DFT results

Nb₆PdPt (Pm-3, No. 200) / r2SCAN / shear modulus 85 GPa / Young's modulus 223 GPa
Ti₃Co₂Ga₃ (P-62m, No. 189) / r2SCAN / shear modulus 84 GPa / Young's modulus 212 GPa
Al₂BiSb (I-42d, No. 122) / r2SCAN+rVV10 / shear modulus 29 GPa / Young's modulus 74 GPa
ScGeO (P4/nmm, No. 129) / r2SCAN+rVV10 / shear modulus 53 GPa / Young's modulus 137 GPa
TaRu₅Si₄ (P4/mmm, No. 123) / r2SCAN / shear modulus 98 GPa / Young's modulus 264 GPa
BaInBi (Pnma, No. 62) / r2SCAN+rVV10 / shear modulus 12 GPa / Young's modulus 32 GPa
Ca2Eu2In2N (I41/amd) / r2SCAN / shear modulus 35 GPa / Young's modulus 83 GPa
Fe31IrPd32 (I4/mmm) / r2SCAN / shear modulus 71 GPa / Young's modulus 188 GPa
Mg₂Mn₃O₇ (P-1, No. 2) / r2SCAN / shear modulus 60 GPa / Young's modulus 158 GPa
Tb₅Se₄ (R-3m, No. 166) / r2SCAN / shear modulus 29 GPa / Young's modulus 78 GPa
Y₁₆CuW₇O₄₈ (P1, No. 1) / r2SCAN / shear modulus 65 GPa / Young's modulus 169 GPa
Pr₄Cu₃Bi₈ (P-42m, No. 111) / r2SCAN / shear modulus 30 GPa / Young's modulus 76 GPa
Bi₂Mn₁₃Al₄Si₂O₂₈ (C2/m, No. 12) / r2SCAN+U / shear modulus 54 GPa / Young's modulus 144 GPa
TiW₃ (Fm-3m, No. 225) / PBEsol / shear modulus 92 GPa / Young's modulus 248 GPa
CuAg₅ (P4/mmm, No. 123) / r2SCAN / shear modulus 31 GPa / Young's modulus 84 GPa
Ba2MoO4 (I4/mmm) / r2SCAN+rVV10 / shear modulus 61 GPa / Young's modulus 157 GPa
Sr2FeUO6 (P21/c) / r2SCAN+U / shear modulus 46 GPa / Young's modulus 123 GPa
V₂O₂(OH)₃ (Cm, No. 8) / r2SCAN+D4 / shear modulus 56 GPa / Young's modulus 141 GPa
Sc₉In₃O₂ (P-3m1, No. 164) / r2SCAN / shear modulus 56 GPa / Young's modulus 138 GPa
ScPdGa (Pnma) / PBEsol / shear modulus 35 GPa / Young's modulus 94 GPa
Zr₃VFe₈ (R3m, No. 160) / r2SCAN / shear modulus 78 GPa / Young's modulus 198 GPa
defect chalcopyrite cadmium gallium selenide / r2SCAN / shear modulus 21 GPa / Young's modulus 53 GPa
HgV2O6 (Pbcn) / r2SCAN / shear modulus 36 GPa / Young's modulus 98 GPa
ilmenite-type magnesium metasilicate / r2SCAN / shear modulus 134 GPa / Young's modulus 332 GPa; vs measured: shear modulus 132 GPa (single crystal, Brillouin spectroscopy at room conditions); MgSiO3 (phase not stated): Young's modulus 90 GPa (ceramic)
TmRh3B (Pm-3m) / r2SCAN / shear modulus 98 GPa / Young's modulus 253 GPa
Pr₂Ni₅B₄ (C2/m, No. 12) / r2SCAN / shear modulus 74 GPa / Young's modulus 191 GPa
NiSnSe (P2₁3, No. 198) / r2SCAN / shear modulus 55 GPa / Young's modulus 138 GPa
Fe₂WO₆ (P4₂/mnm, No. 136) / r2SCAN+U / shear modulus 101 GPa / Young's modulus 262 GPa
Ag₁₆PtIn₁₅Te₂₄Se₈ (P1, No. 1) / r2SCAN+rVV10 / shear modulus 13 GPa / Young's modulus 36 GPa
FeIn3Al8Sb12 (P1) / r2SCAN+rVV10 / shear modulus 27 GPa / Young's modulus 68 GPa
CuGeSiP3 (Cm) / r2SCAN+rVV10 / shear modulus 60 GPa / Young's modulus 150 GPa
CuVO₃ (C2/c, No. 15) / r2SCAN / shear modulus 11 GPa / Young's modulus 29 GPa